Calculated properties

* ZnHgSeTe [P1], P1 configuration, 58% heteroatomic pairs: AM05 (remark: doubtful: it includes the strain energy of another functional's geometry) energy of formation -0.30 eV/atom
* Al4CoMn3 [P4/mmm]: r2SCAN meta-GGA lattice constant a 2.760 Å, lattice constant c 13.53 Å, density 5.345 g/cm³, mean distance to the nearest neighbour 2.557 Å
* Ir6VTi [P-6m2]: HSEsol theoretical band gap 0.00 eV
* Al6Au5Ag3 [Amm2], external pressure of 2.5 GPa: DFT (PBEsol) (remark: doubtful) density of states within about 0.4 eV of the Fermi level 0.200 states/eV per atom
* SnHgAs [C2]: SCAN density of states within about 0.2 eV of the Fermi level 0.369 states/eV per atom
* AlB2-type TaB2 [P6/mmm], +3% biaxial strain in the (10-10) plane: r2SCAN meta-GGA volume 9.5 Å³/atom; vs measured: unstrained TaB2 (P6/mmm): volume = 8.93 Å³/atom (diffraction)
* tritin tetroxide (Sn3O4) [P2_1/c], uniaxially strained by +1.5% along [001]: r2SCAN+rVV10 hole mass (harmonic mean over directions) 2.074 m_e, energy relative to the unstrained cell 0.969 meV/atom, uniaxial stress, positive in tension 1.376 GPa
* cesium uranate (Cs2UO4) [I4/mmm]: TASK theoretical smallest direct gap 2.292 eV
* Cr4ScC4 [I4/m], uniaxially strained by +0.5% along [110]: r2SCAN meta-GGA volume 10.3 Å³/atom
* Cu2GeS3 [Imm2], +1.5% biaxial strain in the (100) plane: DFT (PBEsol) density of states within about 0.2 eV of the Fermi level 0.086 states/eV per atom, energy relative to the unstrained cell 3.266 meV/atom, mean in-plane stress, positive in tension 2.021 GPa
* Cu2Ta [Fd-3m]: BLYP density of states within about 0.2 eV of the Fermi level 1.673 states/eV per atom
* LiRb2NF6 [Fm-3m]: PET-MAD-S 1.6 (machine-learned potential) energy of formation -1.72 eV/atom